## TaCoCuAl (110) surface in F-43m, 6.3 Å thick film
r²SCAN results
mean NN distance: 2.462 angstrom
separation of the film's two opposite outermost atomic planes: 4.649 angstrom
smallest interatomic separation: 2.389 angstrom

## Zr4NiGa (100) surface in I422, 10.0 Å thick film
LDA results
density of states within about 0.2 eV of the Fermi energy: 1.313 states/eV per atom

## Cs2NaVO4 (010) surface in P21/m, 9.2 Å thick film
HSE03+SOC results
electron affinity (EA): 1.35 eV

## Ga3AlB4N8 in Pm, C_N center (site 2 of 8), 6.25% C substitution
sX-LDA results
remark: doubtful
net magnetic moment of the simulation cell (spin only): 0.333 Bohr magnetons
largest atomic spin magnetic moment: 0.197 Bohr magnetons

## BaCaZnAs2 (110) surface in Cmc21, 12.5 Å thick film
HSEsol results
calculated E_g: 1.42 eV

## FeAl6Ge2 in P-62m, (10-10) surface, 17.5 Å film
PBEsol results
workfunction: 3.97 eV

## Ag2CuSn (100) surface in Pmmn, 4.6 Å thick film
r²SCAN results
remark: doubtful
density of states within about 0.2 eV of the Fermi energy: 0.482 states/eV per atom

## MgAuP (11-20) surface in P3m1, 10.3 Å thick film
PBEsol results
mean NN distance: 2.428 angstrom
separation of the film's two opposite outermost atomic planes: 9.239 angstrom
smallest interatomic separation: 2.290 angstrom

## ScPd2Ga in Fm-3m, (110) surface, 6.7 Å film
PBEsol results
surface formation energy: 1.35 J/m2

## CaRh2Si2 in I4/mmm, (100) surface, 6.1 Å film
SCAN+rVV10 results
workfunction: 4.34 eV

## FeCo2 in R3m, neutral V_Co center (6-fold site), supercell of 24 atoms
PBEsol results
density of states within about 0.4 eV of the Fermi energy: 1.059 states/eV per atom
spin polarization near the Fermi level: -48.87 %
net magnetic moment of the simulation cell (spin only): 44.91 Bohr magnetons
largest atomic spin magnetic moment: 2.854 Bohr magnetons

## Al2O3 in Cmc21
HSEsol results
calculated minimum direct energy gap: 5.962 eV
lab value: Al2O3 (R-3c): band gap 8.8 eV

## MnCoO4 in C2/m, isolated sheet, thickness of 3 layers
rVV10 results
remark: doubtful
magnetic moment: 0.33 μB per atom

## B5N3P2 in Imm2, neutral B_P center, supercell of 70 atoms
r²SCAN results
calculated widest DOS gap near the Fermi level E_F: 0.771 eV
calculated gap between the highest occupied and lowest unoccupied levels: 0.771 eV

## MgRuCoSi (110) surface in F-43m, 10.3 Å thick film
BEEF-vdW results
density of states within about 0.2 eV of the Fermi energy: 0.775 states/eV per atom

## Mg2Sc2Co (110) surface in I4/mmm, 8.8 Å thick film
PBEsol+DMFT results
highest long-lived on-site d-electron moment in the paramagnetic (PM) phase: 0.228 Bohr magnetons
maximum short-time (τ = 0) d-shell moment: 1.457 Bohr magnetons
m*/m_band: 1.130